When Mg2Cr5C3 (R-3m) (no spin) is calculated with r²SCAN, the volume is 11.3 Å³ per atom.
When Li3YMn2Zr2N6 (Cm) is calculated with HSE06, the mean altermagnetic splitting in HSE06 is 0.095 eV.
We ran B3LYP on delafossite copper tantalum nitride and found that its calculated band gap is 2.01 eV. In experiments on it, the optical gap is 1.5 eV (powder, diffuse reflectance).
We ran r²SCAN on CsNa7S20 (P21/c) and found that its calculated gap's slope with the logarithm of the volume is 0.48 eV, its gap's slope with pressure is -27.8 meV per GPa and its calculated least direct gap's slope with the logarithm of the volume is 0.34 eV.
When Ba2SrAl2N4 (Pna21) is calculated with r²SCAN, the volume is 17.1 Å³ per atom.
When NaBa2IrO6 (Fm-3m) is calculated with r²SCAN, the formation energy is -2.00 eV per atom.
We ran r²SCAN on BaAl2ZrO6 (C2/c) and found that its density is 4.44 g/cm³, its energy above competing phases is 35 meV/atom and its cohesive energy is 6.62 eV/atom.
When a (101) slab of V9Mn12InGa2 (I4/mmm) is calculated with r²SCAN, the surface energy is 2.01 J/m².
We ran r2SCAN+rVV10 on Ni3PdSb3 (P-3m1) and found that its volume is 16.7 Å³ per atom.
We ran r²SCAN on the (0001) surface of Y2BiCl (P63/mmc) and found that its surface energy is 0.30 J/m².
We ran r²SCAN on Heusler Fe2VGa and found that its density is 7.93 g/cm³, its energy above competing phases is 18 meV/atom, its cohesive energy is 4.37 eV/atom and its states at Fermi level is 0.35 per eV per atom.
We ran r2SCAN with spin-orbit coupling on Sb4Te3 (R-3m) and found that its inversion energy by r2SCAN (negative if inverted) is -1.09 eV.
We ran r²SCAN on scandium(III) fluoride (ScF3) (P2221) and found that its bulk modulus is 88 GPa. When ScF3 (Pm-3m) is measured, the bulk modulus is 60 GPa (powder, high-pressure diffraction in silicone oil).
When elemental tantalum (Ta) (Fm-3m) is calculated with r²SCAN, the volume is 18.6 Å³ per atom. In experiments on Ta (P-421m), the volume is 18.34 Å³/atom (diffraction).
We ran r2SCAN+U on CaBiFeO4 (Pna21) and found that its volume is 15.3 Å³ per atom.
When MgBe3GeB3P3O18 (P-6c2) is calculated with HSE06, the Young's modulus in HSE06 is 256 GPa, the shear modulus in HSE06 is 100 GPa, the bulk modulus in HSE06 is 191 GPa and the Young's modulus over density is 85.3 GPa cm³/g.